compound  space group  system  theory  result  experimental value
B2CSe  I-42d  at 5 GPa  SCAN0  computed smallest direct gap 2.419 eV  -
ilmenite-type LiNbO3  -  +4.5% shear strain between [1-100] and [11-20]  rev-vdW-DF2  computed smallest direct gap 3.708 eV  unstrained LiNbO3 (R3c): smallest direct gap = 4.12 eV (optical absorption)
K2NiF4-type Ba2ZrO4  -  at 12 GPa  LDA  computed smallest direct gap 3.154 eV  -
NaCa4B3N6  Im-3m  -  LDA  computed smallest direct gap 2.887 eV  -
FrBe2BO3F2  No. 155  +2% biaxial strain in the (0001) plane, other dimensions held  rSCAN  computed smallest direct gap 6.061 eV  -
K2PF5  No. 107  -  LDA  computed smallest direct gap 4.994 eV  -
In3Ga5P2As6  No. 160  +2.4% shear strain between [1-100] and [0001]  GW (G0W0 from r2SCAN)  computed smallest direct gap 0.773 eV  -
CuPt-ordered InAlP2  -  at 4 GPa  PBEsol  computed smallest direct gap 1.797 eV  Al0.5In0.5P (alloy, F-43m): smallest direct gap = 2.69 eV (film, 5 K)
InAsO3  No. 160  -  TASK  computed smallest direct gap 4.652 eV  -
InGaAl2N4  No. 111  at 10 GPa  SOGGA11-X  computed smallest direct gap 5.417 eV  -
SnBi4S7  P-3m1  -1.2% uniaxial strain along [11-20]  PBE0  computed smallest direct gap 1.687 eV  -
Rb2CaThO4  No. 10  +3.6% biaxial strain in the (010) plane  MS1  computed smallest direct gap 3.460 eV  -
ZnSiN2  No. 166  +2.4% uniaxial strain along [0001], other dimensions held  HSE06@PBE  computed smallest direct gap 4.167 eV  -
BaCa2SeO6  No. 148  -2% biaxial strain in the (0001) plane  HSE06  computed smallest direct gap 5.085 eV; energy relative to the unstrained cell 9.048 meV/atom; mean in-plane stress, positive in tension -5.285 GPa  -
tetragonal scheelite BiVO4  -  +2% biaxial strain in the (001) plane, other dimensions held  DD-r2SCANH  computed smallest direct gap 3.725 eV  -
La2Br4ICl  No. 38  at 2 GPa  DD-RSH-CAM+SOC  computed smallest direct gap 3.886 eV  -
In4P3As  No. 215  -  HSE06  computed smallest direct gap 1.153 eV  -
Ba3CaTa2O9  No. 164  +4.5% shear strain between [1-100] and [11-20]  HSE06  computed smallest direct gap 4.934 eV  -
CaInSiH  No. 156  -  r2SCAN  computed smallest direct gap 1.461 eV  -
Rb2CaCl2I2  No. 139  at 3 GPa  HSE06  computed smallest direct gap 5.564 eV  -
Tl3PS3  R3m  -  LDA  computed smallest direct gap 0.509 eV  -
CsZn2BO3Cl2  R32  -1.5% biaxial strain in the (0001) plane  RS-DDH  computed smallest direct gap 8.074 eV  -
Cd2SnGeP4  No. 82  -  DD-RSH-CAM+SOC  computed smallest direct gap 1.349 eV  -
Au2SbAsS4  No. 1  -1% biaxial strain in the (010) plane  r2SCAN  computed smallest direct gap 1.760 eV  -